- half-Heusler HfIrSb (F-43m), Nb substituting for Hf, 1 in 16: HSE (remark: doubtful: the moment doesn't fit the electron count, so bands are partly filled on this k-mesh) calculated widest gap near the Fermi level 1.569 eV, calculated gap between filled and empty levels 0.000 eV, net spin moment of the cell 0.750 μB, largest spin moment on one atom 0.514 μB
- MnZn2WO6 (R3): HSE (remark: not the ground state) calculated widest gap near the Fermi level 2.604 eV, calculated gap between filled and empty levels 2.604 eV, largest spin moment on one atom 4.336 μB
- Al2AsSb (Pmm2), neutral Al-on-As antisite defect (site 2 of 2), 48-atom cell: HSE calculated widest gap near the Fermi level 0.944 eV, calculated gap between filled and empty levels 0.000 eV
- Ag2CdSnS2Se2 (C2), neutral interstitial Sn, 32-atom cell: HSE calculated widest gap near the Fermi level 1.034 eV, calculated gap between filled and empty levels 1.034 eV
- InGaAl2P4 (I-4), Cd substitutional on Al (site 2 of 2), 1 in 10: r2SCAN+rVV10 calculated widest gap near the Fermi level 1.830 eV, calculated gap between filled and empty levels 0.000 eV
- Mg3BN3 (P6_3/mmc): GW (G0W0 from r2SCAN) calculated widest gap near the Fermi level 3.064 eV, calculated gap between filled and empty levels 3.064 eV
- VOF2 (Pnn2), N substitutional on O, 1 in 8: r²SCAN calculated widest gap near the Fermi level 1.163 eV, calculated gap between filled and empty levels 0.839 eV
- Ti2PtNiSi2 (R3m), Nb substitutional on Ti (10-fold site), 1 in 8: GGA-PBEsol calculated widest gap near the Fermi level 0.861 eV, calculated gap between filled and empty levels 0.000 eV
- stannite Cu2HgSiTe4: PBEsol0 calculated widest gap near the Fermi level 1.369 eV, calculated gap between filled and empty levels 1.369 eV
- Cd5Hg3Se4Te4 (Pm), Ga substituting for Hg (site 1 of 3), 1 in 6: HSE calculated widest gap near the Fermi level 0.429 eV, calculated gap between filled and empty levels 0.000 eV
- Y2Sc3AlN6 (Pm), neutral Al-on-Y antisite defect (site 2 of 2), 24-atom cell: HSE calculated widest gap near the Fermi level 1.646 eV, calculated gap between filled and empty levels 1.646 eV
- Ca2NH (Fd-3m), neutral N vacancy, 32-atom cell: HSE calculated widest gap near the Fermi level 1.072 eV, calculated gap between filled and empty levels 0.000 eV, net spin moment of the cell 1 μB, largest spin moment on one atom 0.022 μB
- In3AlAsSb3 (Amm2): HSE calculated widest gap near the Fermi level 0.367 eV, calculated gap between filled and empty levels 0.367 eV
- CdZnO2 (R3m): HSE calculated widest gap near the Fermi level 1.245 eV, calculated gap between filled and empty levels 1.245 eV
- MgHgZn2S4 (I-42m), Sb substituting for S, 1 in 16: PBEsol+U calculated widest gap near the Fermi level 0.590 eV, calculated gap between filled and empty levels 0.000 eV
- chalcopyrite ZnSnAs2, Au substitutional on Zn, 1 in 8: HSE calculated widest gap near the Fermi level 0.253 eV, calculated gap between filled and empty levels 0.000 eV; vs experimental value: undoped ZnSnAs2 (I-42d): band gap = 0.73 eV
- chalcopyrite AgInS2 (I-42d): HSE calculated widest gap near the Fermi level 1.469 eV, calculated gap between filled and empty levels 1.469 eV; vs experimental value: band gap = 1.9 eV (chalcopyrite, 298 K, low-temperature form)
- La2WO6 (P2_1/c): HSE calculated widest gap near the Fermi level 4.811 eV, calculated gap between filled and empty levels 4.811 eV
- Sr2ZrTiO6 (C2/m), neutral missing O atom (4-fold site), 30-atom cell: r²SCAN calculated widest gap near the Fermi level 2.318 eV, calculated gap between filled and empty levels 0.000 eV
- Ag4CdGe2S7 (Cc), Cl substitutional on S (site 6 of 7), 1 in 14: GW (G0W0 from r2SCAN) calculated widest gap near the Fermi level 0.915 eV, calculated gap between filled and empty levels 0.915 eV
- K2NaInBr4 (P2/m): r²SCAN calculated widest gap near the Fermi level 3.255 eV, calculated gap between filled and empty levels 3.255 eV
- OsSi2 (Cmce): r2SCANh calculated widest gap near the Fermi level 1.603 eV, calculated gap between filled and empty levels 1.603 eV; vs experimental value: band gap = 1.4 eV (approximate, from intrinsic conduction, high-temperature resistivity)
- Bi4Si3O12 (I-43d): rMGGAC calculated widest gap near the Fermi level 4.740 eV, calculated gap between filled and empty levels 4.740 eV; vs experimental value: optical gap = 4.35 eV (single crystal, transmission cut-off wavelength)
- Ga4Al4Se7S (P3m1): r2SCAN+D3(BJ)-ATM calculated widest gap near the Fermi level 1.408 eV, calculated gap between filled and empty levels 1.408 eV
- KICl2 (R-3m), neutral I interstitial, 28-atom cell: HSE calculated widest gap near the Fermi level 1.407 eV, calculated gap between filled and empty levels 1.407 eV, net spin moment of the cell 1 μB, largest spin moment on one atom 0.521 μB
- K2ZnGe2O6 (C222_1), Hg substitutional on Zn, 1 in 4: HSE calculated widest gap near the Fermi level 4.137 eV, calculated gap between filled and empty levels 4.137 eV
- delafossite ScCuO2 (R-3m), In substituting for Sc, 25% In: BEEF-vdW calculated widest gap near the Fermi level 1.750 eV, calculated gap between filled and empty levels 1.750 eV; vs experimental value: undoped ScCuO2 (3-layer polytype, R-3m): optical gap = 3.88 eV (powder, UV-vis absorption spectra)
- CuSiO3 (Pmma): HSE06+D3(BJ) (remark: not the ground state; doubtful) calculated widest gap near the Fermi level 3.809 eV; vs experimental value: CuSiO3 (dehydrated dioptase, R-3): band gap = 3.52 eV (powder, 300 K, UV-VIS reflectance)
- Bi2Se3 (P21/m), neutral Se-on-Bi antisite (site 2 of 2), 40-atom cell: WC calculated widest gap near the Fermi level 0.348 eV, calculated gap between filled and empty levels 0.000 eV; vs experimental value: undoped Bi2Se3 (R-3m): optical gap = 0.29 eV (295 K, onset of interband absorption in infrared transmittance)
- Na5MoNO4 (Cmcm), Ge substitutional on N, 1 in 4: B3PW91 (remark: doubtful: the run may have ended in a false, metastable or unconverged electronic or spin state) calculated widest gap near the Fermi level 1.152 eV, calculated gap between filled and empty levels 0.000 eV
- Ba3W2O9 (R-3c), Rb substitutional on Ba, 1 in 6: DD-RSH-CAM (remark: doubtful) calculated widest gap near the Fermi level 4.525 eV
- AlBNP (Pmc2_1), Ga substitutional on B, 1 in 8: r2SCANh+SOC calculated widest gap near the Fermi level 1.759 eV, calculated gap between filled and empty levels 1.759 eV